Simulation summary

ZrO2 (zirconium dioxide) (space group Pbcn) / SCAN / mean electron effective mass: 1.61 electron masses
Mo2Se3Te (space group P3m1), +2.4% biaxial strain in the (0001) plane / PBE+D3(BJ) / strain normal to the (0001) plane: -0.978 %
Li2VTaO6 (space group R3) / DFT-LDA / volume: 9.9 Å³ per atom
Hf2ZrO6 (space group P-3m1), at 15 GPa / PET-OMAD-S (machine-learned potential) / volume: 10.1 Å³ per atom
Hf2ZrTi3N6 (space group Cm), +2% biaxial strain in the (001) plane / DFT (PBEsol) / longest distance from Ti to its first shell of neighbours: 2.373 Å / strain normal to the (001) plane: -1.343 %
PdAu2In3 (space group Cmmm), -1% biaxial strain in the (100) plane / r2SCAN meta-GGA / volume: 21.5 Å³ per atom
hexagonal tungsten disilicide / DFT (PBE) / lattice constant a: 4.619 Å / lattice constant c: 6.651 Å / density: 9.731 g/cm³ / mean distance to the nearest neighbour: 2.581 Å [experimental value: a = 4.614, c = 6.414 Å (hexagonal), density 10.12 g/cm³ (CrSi2 type (C40), X-ray density)]
Ga3N2As (space group P3m1), -1% biaxial strain in the (0001) plane / r2SCAN meta-GGA / lattice constant a: 3.405 Å / lattice constant c: 8.695 Å / density: 5.938 g/cm³ / mean distance to the nearest neighbour: 2.027 Å / shortest distance from N to its first shell of neighbours: 1.945 Å / longest distance from N to its first shell of neighbours: 2.047 Å
Mg2CdZnS4 (space group I-42m), +2.4% biaxial strain in the (001) plane, other dimensions held / DFT (PBE) / calculated band gap: 2.09 eV
La2GeBr2, 2D sheet / DFT (PBEsol) / calculated band gap: 0.36 eV
Ru3Rh (space group Pm-3m), +1% biaxial strain in the (110) plane / DFT (PBEsol) / volume: 13.6 Å³ per atom
ZnTlGaO4 (space group R3m), at 1.5 GPa / DFT (PBEsol) / lattice constant a: 3.374 Å / lattice constant c: 25.90 Å / density: 7.872 g/cm³ / mean distance to the nearest neighbour: 1.993 Å / shortest distance from Tl to its first shell of neighbours: 2.252 Å / longest distance from Tl to its first shell of neighbours: 2.270 Å
Dy2O2Te (dysprosium oxytelluride) (space group I4/mmm) / MACE-MPA-0 (machine-learned potential) / volume: 19.1 Å³ per atom [experimental value: volume 19.09 Å³/atom (diffraction)]
Fe8Co7Ni (space group P4/mmm) / vdW-DF-cx / density of states within about 0.4 eV of the Fermi level: 0.828 states/eV per atom / spin polarisation near the Fermi level: -60.24 % / largest spin moment on one atom: 2.841 μB
LiAlTe2 (space group R-3m) / optB88-vdW / lowest optical phonon at the zone centre (negative if imaginary): 54.71 cm⁻¹
CoAu2Cu (space group C2/m) / RPBE / bulk modulus: 142 GPa
AlB2P3 (space group Cmcm) / DFT-LDA / calculated smallest direct gap: 0.682 eV
Sb2AsPO8, sheet / r2SCAN meta-GGA (remark: doubtful) / hole mass (harmonic mean over directions): 0.876 m_e
zinc-blende ZnO, +2% biaxial strain in the (111) plane / RPBE / calculated band gap: 0.57 eV [experimental value: unstrained ZnO (zinc blende, F-43m): band gap 3.27 eV]
ZrSnS2Se2 (space group P3m1) / r2SCAN meta-GGA / calculated smallest direct gap: 1.574 eV
InGaS2 (space group P-6m2), -1% biaxial strain in the (0001) plane / PBE+D3(BJ) / volume: 23.5 Å³ per atom
rock-salt boron arsenide / GFN1-xTB (tight binding) / bulk modulus: 161 GPa [experimental value: BAs (zinc blende, F-43m): bulk modulus 148 GPa]
In2Ga3Sb5 (space group I-4m2), +2.4% biaxial strain in the (001) plane, other dimensions held / vdW-DF-cx / mean in-plane stress, positive in tension: 2.154 GPa
MgCdSSe (space group P3m1) / DFT (PBE) / volume: 26.3 Å³ per atom